Simulation summary

## V₂SiO₅ [P1̄]
HSE06 results
theoretical E_g (direct): 3.01 eV
density: 4.20 g cm⁻³
energy above the convex hull of competing phases: 24 meV/atom

## Sr₂YSbO₆ [P2₁/c]
HSE06 results
theoretical band gap: 5.78 eV

## HfPdAl(111) slab [Amm2]
r2SCAN results
specific surface energy: 1.89 J/m²

## C14 ZrFe₂(101̄3) slab
r2SCAN results
specific surface energy: 2.40 J/m²

## BaSrCaMoO6 [F-43m]
HSE06 results
theoretical E_g (direct): 3.50 eV

## NaCdAs [P4/nmm]
r2SCAN+rVV10 results
formation energy from the elements: -0.47 eV per atom

## HfFeAl [Cmcm]
r2SCAN results
formation energy from the elements: -0.39 eV per atom

## orthorhombic Bi₂SiO₅ [Cmc2₁]
r2SCAN+rVV10 results
volume: 13.7 Å3/atom

## BiGeSe [C2/m]
r2SCAN+rVV10 results
theoretical band gap: 0.00 eV

## KLiBaZnF6 [F-43m]
r2SCAN results
magnetization M: 0.00 μ_B/atom

## In₂Te₂S [Imm2]
r2SCAN+rVV10 results
shear modulus of elasticity: 14 GPa
E: 36 GPa

## C14 ScFe₂ [P6₃/mmc]
r2SCAN results
volume: 14.6 Å3/atom
experiment: ScFe2 (Fd-3m): volume 14.53 Å³/atom (diffraction)

## Mg₂CdO₃ [P3̄m1]
r2SCAN results
high-frequency dielectric constant ε_∞ (r2SCAN): 3.76

## CuNbO₃ [C2/m]
r2SCANh results
theoretical E_g (direct): 2.04 eV
density: 4.96 g cm⁻³
experiment: smallest direct gap 2.09 eV (powder, diffuse reflectance)

## ScNi₄Ag [F4̄3m]
r2SCAN results
shear modulus of elasticity: 82 GPa
E: 211 GPa

## Y3Te2 [Pnma]
r2SCAN results
B_0: 66 GPa